Computed values

Formula & Space group & Case & Method & Remark & Result & experimental value \\
\hline
L12 Ni₃Co & No. 221 & - & rVV10 & - & total magnetic moment per atom 0.92 μB per atom & Ni3Co (alloy, Fm-3m): saturation moment per atom = 0.9625 μB (magnetic induction) \\
FeB & No. 187 & +2.25% equibiaxial strain in (112̄0), other strain components zero & HSE06 & - & lowest zone-centre optic mode frequency (negative when imaginary) 514.6 cm-1 & - \\
Sr₂Ca₄TeSe₄S & No. 5 & - & r²SCAN & - & average high-frequency dielectric constant 5.037; direction-averaged n(0) 2.244 & - \\
Ta₂WTi & No. 216 & - & PET-OMAD-S (machine-learned potential) & without LO-TO splitting & highest-frequency Γ mode without LO–TO splitting 228 cm-1 & - \\
GeAs₂Te₄ & No. 166 & - & CAM-B3LYP & - & calculated smallest direct gap 1.861 eV & - \\
LiScC & No. 216 & - & GGA-PBEsol & - & bulk modulus B 112 GPa & - \\
BaAgSeF & No. 129 & +2% [100] uniaxial strain & r²SCAN & - & strain energy per atom 1.923 meV per atom; axial stress under uniaxial loading (tensile positive) 1.369 GPa & - \\
BeCd3SeTe3 & Cm & - & GGA-PBEsol & - & V/N 29.3 Å^3/atom & - \\
AlBN2 & P-4m2 & - & DD-r2SCANH & - & calculated smallest direct gap 5.179 eV & - \\
LaTa₂Ru₃ & No. 123 & - & PET-OMAD-S (machine-learned potential) & - & lowest zone-centre optic mode frequency (negative when imaginary) 52.38 cm-1 & - \\
Ta₃W₂ & No. 166 & - & r²SCAN & - & V/N 17.1 Å^3/atom & - \\
CuGa₂AsS₂ & No. 119 & +2% [100] uniaxial strain, lateral dimensions fixed & r²SCAN & - & lowest zone-centre optic mode frequency (negative when imaginary) 72.05 cm-1 & - \\